Calculations on Na3As-type sodium antimonide with MACE-MPA-0 (machine-learned potential) (remark: without LO-TO splitting) yield a highest Γ-point phonon frequency of 188 cm^-1.
Calculations on ordered Sn<sub>0.75</sub>Si<sub>0.25</sub>O<sub>2</sub> [R-3] (-1% biaxial strain parallel to (0001)) with GGA-PBE yield a theoretical energy gap of 1.5 eV.
With LDA, we obtain for PbMgSSe [P3m1] an average electron effective mass of 0.25 m_e.
Calculations on rock-salt tin selenide (+0.75% biaxial strain parallel to (001)) with LDA yield an energy relative to the unstrained structure of 0.868 meV per atom and a mean in-plane stress σ<sub>∥</sub> (positive = tensile) of 1.172 GPa.
With EAM (force field), we obtain for Fe<sub>2</sub>Co<sub>3</sub>Cu<sub>3</sub> [P4mm] (+1.2% biaxial strain parallel to (001)) a cell volume per atom of 12 A^3/atom.
With r²SCAN, we obtain for a 2D slab of Ge<sub>2</sub>PbC<sub>3</sub> a theoretical energy gap of 0.0 eV.
With PET-OMat-S (machine-learned potential), we obtain for ScBN<sub>2</sub> [Pmmn] (remark: doubtful: it includes the strain energy of another functional's geometry) a ΔE<sub>f</sub> of -0.9 eV atom⁻¹.
With GGA-PBEsol, we obtain for bromellite (beryllium oxide) (+0.8% biaxial strain parallel to (10-10)) a lowest zone-center optical phonon frequency (negative if imaginary) of 320.2 cm^-1.
With PET-MAD-S 1.6 (machine-learned potential), we obtain for L12 ScAl3 [Pm-3m] (at 8 GPa) a cell volume per atom of 16 A^3/atom.
With r²SCAN, we obtain for SrNbO<sub>3</sub> [Imma] (remark: doubtful: it includes the strain energy of another functional's geometry) a total-energy difference E − E_Pm-3m of -5.73 meV per atom.
Calculations on VTaO<sub>4</sub> [I4<sub>1</sub>md] with PET-OMat-S (machine-learned potential) yield a cell volume per atom of 12 A^3/atom.
Calculations on RbNi<sub>2</sub>As<sub>2</sub> [I4/mmm] with GGA-PBE yield a density of states within about 0.2 eV of the Fermi energy of 0.570 states/eV per atom.
With PET-OMat-S (machine-learned potential), we obtain for TaRu<sub>2</sub>Ag [Fm-3m] a cell volume per atom of 16 A^3/atom.
With GGA-PBE, we obtain for SrMgCuSb<sub>2</sub> [P3m1] a theoretical energy gap of 0.0 eV.
Experiment gives unstrained Ni2MnSn (Fm-3m) a saturation moment per atom of 1.02 μB. Calculations on Heusler Ni<sub>2</sub>MnSn [Fm-3m] (+1.6% biaxial strain parallel to (111)) with BLYP yield a net magnetic moment μ of 1.0 μB per atom.
Calculations on Al4As3Sb [Cm] with GFN1-xTB (tight binding) yield a cell volume per atom of 23 A^3/atom.
With PBE+D3, we obtain for Ca<sub>5</sub>OSe<sub>4</sub> [I4/mmm] a ΔE<sub>f</sub> of -2.1 eV atom⁻¹.
Calculations on CsK2 [P63/mmc] (-1% biaxial strain in the (0001) plane) with MACE-MPA-0 (machine-learned potential) yield an energy relative to the unstrained structure of 0.509 meV per atom and a mean in-plane stress σ<sub>∥</sub> (positive = tensile) of -0.093 GPa.
Measurements on unstrained ZrSe2 (P-3m1) find a smallest direct gap of 1.61 eV. Calculations on CdI2-type zirconium diselenide (lattice parameters set to SnSe<sub>2</sub> values) with HSE yield a theoretical E<sub>g</sub> (direct) of 1.547 eV.
Calculations on CuSn<sub>3</sub>O<sub>4</sub> [P4mm] (-0.5% biaxial strain parallel to (001)) with LDA yield a density of states within about 0.2 eV of the Fermi energy of 0.214 states/eV per atom.
With MACE-MPA-0 (machine-learned potential), we obtain for HfAg3C [Pm-3m] a ΔE<sub>f</sub> of 0.9 eV atom⁻¹.
With GGA-PBEsol, we obtain for RhPtAl<sub>2</sub> [C2/m] (lattice parameters set to RhCuAl<sub>2</sub> values) a nearest-neighbor distance averaged over all atoms of 2.562 Å and a Pt-site bond length averaged over the 12 nearest neighbours of 2.685 Å.
With GFN1-xTB (tight binding), we obtain for rock-salt GeC [Fm-3m] (+3% biaxial strain in the (001) plane) a lowest zone-center optical phonon frequency (negative if imaginary) of -357.8 cm^-1.
Calculations on Sn2PtS5Se [P3m1] (+0.5% uniaxial strain along [0001]) with LDA (remark: doubtful) yield a harmonic mean of the directional hole effective masses of 1.178 m_e.